Calculated properties

formula; symmetry; case; method; remark; result; measured
Zr27Ti9CN35; Cm; no spin; r2SCAN; -; E_f -1.9 eV/atom; -
Li8LaMg48Sc7O64; I4/mmm; -; HSE06; -; computed E_gap with SO coupling 6.19 eV; -
Zr2PSe2; R-3m; -; vdW-DF-cx; -; "mass per unit volume 5.70 g/cm^3; decomposition energy (negative if stable) -7 meV/atom; Fermi-level density of states 0.32 per eV per atom"; -
kesterite Cu2ZnSnSe4; -; -; r2SCAN; -; incompressibility 64 GPa; -
ZnGa2GeN4; Pmn21; (110) surface; r2SCAN; -; ionisation energy 5.9 eV; -
ZrGeTe3; Pnma; -; r2SCAN; -; magnetic moment per atom 0.0 μ_B/atom; -
Pd5In3; Pbam; (201) surface; r2SCAN; -; "r²SCAN adsorption energy of H -0.56 eV; r²SCAN adsorption energy of S -1.12 eV; E_ads(H) − E_ads(S) (r2SCAN) 0.56 eV"; -
CaCu5-type LaNi5; P6/mmm; -; r2SCAN; -; mean atomic volume 14 Å3/atom; volume 14.46 Å³/atom (diffraction)
AlVO3; R-3; -; r²SCAN+U; -; "OH* binding free energy ΔG_OH -0.19 eV; overpotential for the oxygen evolution reaction (OER) 1.59 V; free energy change from *OH to *O 0.23 eV; absolute difference between 1.6 eV and the free energy change of the OH-to-O step 1.37 eV"; -
Y2GaSi; P21/m; -; r2SCAN; the magnetic order is undecided; "highest magnetic moment on any atom 0.10 μB; magnetization 0.00 T; unsigned degree of spin polarisation at EF 0.00 %; magnetic energy difference ΔE = E_other − EFM (lowest-energy other order) -4 meV per magnetic atom"; -
MgPd7As2(116); I4/mmm; slab: large; RPBE; -; RPBE adsorption energy of S -1.219 eV; -
Th3AsN3; R3m; neutral nitrogen vacancy, N-rich; r2SCAN; -; formation enthalpy 3.8 eV; -